crystal  space group  case  method  result  measured
ordered Hf1.5Zr1.5CP  Cm, #8  -  DFT-r2SCAN  DOS near E_F (about ±0.4 eV) 0.376 states/eV per atom; energy of mixing ΔE_mix (reference states: Zr3CP and Hf3CP, both in space group Cmcm) 0.718 meV/atom  -
ZrCuGe  P4/nmm  (001) surface, 6.7 Å film  DFT-HSE06  vacuum work function 3.3 eV  -
Ni2GaO4  I41/amd, #141  Ni-site Pt, 1 in 8  DFT-r2SCAN  unit cell dimension a 5.842 Å; unit cell dimension c 8.286 Å; ⟨d⟩ from the doped site to its 6 NNs 2.010 Å; relative change in volume per atom 2.909 %  -
Sr8AuP5  I-4, #82  P-site Se (site 2 of 2), 1 in 10  r²SCAN+D4  substitution energy E_sub -1.3 eV  -
OsAl  Pm-3m  (110) surface, 6.4 Å film  optB88-vdW  surface energy σ 2.5 J/m2  -
ScPd5S  P4/mmm, #123  neutral vacancy on the S sublattice, 28-atom cell  DFT-r2SCAN  mean outward relaxation of the nearest neighbours around the defect -0.029 Å; maximum change in position of a host atom 0.054 Å  -
MgZn2O3  Cc, #9  -  HISS  calculated energy band gap 4.2 eV  MgZn2O3 (alloy, P63mc): band gap 3.99 eV (film, optical transmission)
SrSbO2Cl (100) surface  Cmcm, #63  8.5 Å film  DFT-HSE06  calculated energy band gap 2.8 eV  -
YAuO (100) surface  P4/nmm, #129  9.5 Å film  DFT-HSE06  calculated min. direct gap 0.395 eV  -
Zr3TaTe8  R-3m  sheet, 2 layers  HSE06+D3(BJ)  vacuum work function 4.7 eV  -
magnesium aluminate spinel  -  Al-site Hg, 1 in 16  PET-OMat-S+D3(BJ) (machine-learned potential)  substitution energy E_sub 9.1 eV  -
MgCrF6 (11-20) surface  P312, #149  9.6 Å film  DFT-r2SCAN  CBM depth below vacuum 8.7 eV  -